Calculations on lead zirconate titanate 50/50 (space group P4mm) (+1.6% uniaxial strain along [100], other dimensions held) with PET-OMat-S (machine-learned potential) yield a strain-induced change in total energy of 2.488 meV/atom and an applied uniaxial stress (σ > 0 for tension) of 3.411 GPa.
With MACE-MPA-0 (machine-learned potential), we obtain for Ge2ZrTiO6 (space group Fm-3m) an E_form of -2.10 eV per atom.
With DFT-LDA, we obtain for KLiNb2O6 (space group R32) a hole effective mass (harmonic mean over directions) of 1.974 m_0.
Calculations on In5ScN6 (space group P31m) with DFT (PBEsol) (remark: doubtful) yield a hole effective mass (harmonic mean over directions) of 0.354 m_0.
With MACE-MPA-0 (machine-learned potential), we obtain for In4Ga3AlN8 (space group P3m1) (-1.5% biaxial strain in the (11-20) plane) a mean atomic volume of 13.5 A^3/atom.
With MACE-MPA-0 (machine-learned potential), we obtain for HfNb2VC4 (space group R3m) (+0.5% biaxial strain in the (0001) plane) a mean atomic volume of 11.1 A^3/atom.
Calculations on K3MnB2O6 (space group Pnnm) with PBE+U yield a lattice parameter a of 7.486 Å, a b-axis length of 10.14 Å and a lattice parameter c of 5.057 Å.
Calculations on In3GaP4 (space group P-43m) with PET-MAD-S 1.6 (machine-learned potential) yield a mean atomic volume of 24.2 A^3/atom.
Calculations on WMoSeTe3 (space group P3m1) with HSE06@PBE yield a computed Eg of 1.05 eV.
Calculations on GeSn5N8 (space group Pm) with PBE0 yield a computed Eg of 2.01 eV.
Calculations on RuPt (space group P-6m2) (at 8 GPa) with AM05 yield a mean density of states in a window of roughly ±0.2 eV centred on EF of 1.303 states/eV per atom and a mean Fermi velocity ⟨vF⟩ of 3.797 10⁵ m/s.
Calculations on EuZnAlP2 (space group P2/m) with DFT (PBEsol) yield a maximum spin magnetic moment on a single atom of 6.719 μB.
Calculations on ZrAlB4 (space group Pmmm) (+2% biaxial strain in the (001) plane, other dimensions held) with DFT (PBE) yield an average nearest-neighbor distance of 2.009 Å, a shortest Zr–neighbor distance in the first coordination shell of 2.505 Å and a longest Zr–X distance (X = first-shell neighbor) of 2.532 Å.
With rev-vdW-DF2, we obtain for SnSi2 (space group Imm2) (+3.38% shear strain between [010] and [001]) a computed minimum direct energy gap of 0.735 eV.
With r²SCAN+D3(BJ)-ATM, we obtain for LaSc2LuO6 (space group R3) an elastic stiffness constant C33 of 191.3 GPa and an elastic stiffness constant C44 of 74.98 GPa.
With DFT (PBE), we obtain for Y6TaNbO14 (space group C2/m) a shortest Y–neighbor distance in the first coordination shell of 2.201 Å and a longest Y–X distance (X = first-shell neighbor) of 2.625 Å.
With HSE06 hybrid DFT, we obtain for zinc-blende cadmium(II) telluride (+3% biaxial strain in the (111) plane) a computed Eg of 1.14 eV. In the lab, unstrained CdTe (zincblende, F-43m) shows a band gap of 1.56 eV (300 K).
Calculations on polar orthorhombic zirconium oxide with DFT (PBEsol) yield a lattice parameter a of 5.258 Å, a b-axis length of 5.054 Å, a lattice parameter c of 5.074 Å, a theoretical density of 6.070 g/cm3, an average nearest-neighbor distance of 2.068 Å and a minimum distance from Zr to any other atom of 2.037 Å. When it is measured, a = 5.26, b = 5.068, c = 5.077 Å (diffraction, on the paper's own axes). When ZrO2 (phase not stated) is measured, the density is 6.1 g/cm³ (ceramic, approximate value).
With PET-OMAD-S (machine-learned potential), we obtain for GeSi3C3Sn (space group C2) a lowest q = 0 optical phonon frequency ν_opt (minus sign if imaginary) of 104.7 cm⁻¹.
Calculations on Hf4Ni7Ge6 (space group Im-3m) (-0.8% uniaxial strain along [001]) with MACE-MPA-0 (machine-learned potential) yield a mean atomic volume of 14.5 A^3/atom.
Calculations on Pt2Mo-type VNi2 (space group Immm) with PET-OMAD-S (machine-learned potential) yield a mean atomic volume of 11.0 A^3/atom. Experimentally, it has a volume of 11.57 Å³/atom (diffraction).
Calculations on Cs2SnCdI6 (space group P4/m) (+0.75% biaxial strain in the (100) plane) with SevenNet-0 (machine-learned potential) yield a mean atomic volume of 46.8 A^3/atom.
Calculations on hexagonal lanthanum(III) oxide (-1.6% biaxial strain in the (0001) plane) with DFT (PBEsol) yield a computed Eg of 3.77 eV. Experiment gives unstrained La2O3 (P-3m1) a band gap of 6.0 eV.
With DFT (PBEsol), we obtain for Li3Ag2F5 (space group Immm) (+1.6% biaxial strain in the (001) plane) a me* of 0.89 m_0.